TiTaN₃ [R3c, rhombohedral] / r2SCAN / electronic part of the relative permittivity (εel) 13.30 / wavenumber of the lowest optical phonon at the Γ point 7 cm^-1 / top of the phonon spectrum at Γ with the LO–TO correction applied 855 cm^-1
Na₂Sr(CO₃)₂ [P1, triclinic] / r2SCAN / electronic part of the relative permittivity (εel) 2.47 / lowest optic-mode frequency ω_opt,min 83 cm^-1 / top of the phonon spectrum at Γ with the LO–TO correction applied 1570 cm^-1 / inverse effective dielectric constant (1/ε∞ − 1/ε_0) 0.285
LiCoO₂ [P6₃/mmc, hexagonal] / r2SCAN+U / electronic part of the relative permittivity (εel) 5.20 / lowest optic-mode frequency ω_opt,min -28 cm^-1 / top of the phonon spectrum at Γ with the LO–TO correction applied 707 cm^-1
NaNbBr₃Cl₅ [P1, triclinic] / r2SCAN / electronic part of the relative permittivity (εel) 4.04
HfSiO4 [I41/amd] / HSE06 / electronic part of the relative permittivity (εel) 3.53 / wavenumber of the lowest optical phonon at the Γ point 151 cm^-1 / top of the phonon spectrum at Γ with the LO–TO correction applied 1118 cm^-1 [lab value: HfSiO4 (phase not stated): electronic permittivity 3.8]
Ag₅PS₄Cl₂ [Amm2, orthorhombic] / r2SCAN / electronic part of the relative permittivity (εel) 5.72 / lowest optic-mode frequency ω_opt,min 22 cm^-1 / top of the phonon spectrum at Γ with the LO–TO correction applied 525 cm^-1 / frequency ω for in-phase motion of silver and its periodic copies 82 cm^-1
CsBi₅S₈ [C2/m, monoclinic] / r2SCAN / electronic part of the relative permittivity (εel) 9.30
NaAlSiO4 [I-4] / PBEsol / electronic part of the relative permittivity (εel) 2.44 / wavenumber of the lowest optical phonon at the Γ point 120 cm^-1 / top of the phonon spectrum at Γ with the LO–TO correction applied 1058 cm^-1 / inverse effective dielectric constant (1/ε∞ − 1/ε_0) 0.240
NaTbSi₂O₆ [P1̄, triclinic] / r2SCAN / electronic part of the relative permittivity (εel) 2.59 / lowest optic-mode frequency ω_opt,min 42 cm^-1 / top of the phonon spectrum at Γ with the LO–TO correction applied 1137 cm^-1 / Reststrahlen band width (Re ε < 0) within 770–1250 cm⁻¹ 40 cm^-1
Th₂Si(P₂O₇)₃ [P1̄, triclinic] / r2SCAN / electronic part of the relative permittivity (εel) 2.63 / wavenumber of the lowest optical phonon at the Γ point 61 cm^-1 / top of the phonon spectrum at Γ with the LO–TO correction applied 1267 cm^-1
HgNbO₃ [P1̄, triclinic] / r2SCAN / electronic part of the relative permittivity (εel) 5.67
GaPO4 [P21/c] / r2SCAN / electronic part of the relative permittivity (εel) 2.59 / lowest optic-mode frequency ω_opt,min 85 cm^-1 / top of the phonon spectrum at Γ with the LO–TO correction applied 1278 cm^-1 / inverse effective dielectric constant (1/ε∞ − 1/ε_0) 0.236 [lab value: GaPO4 (P3121): electronic permittivity 2.57 (optical)]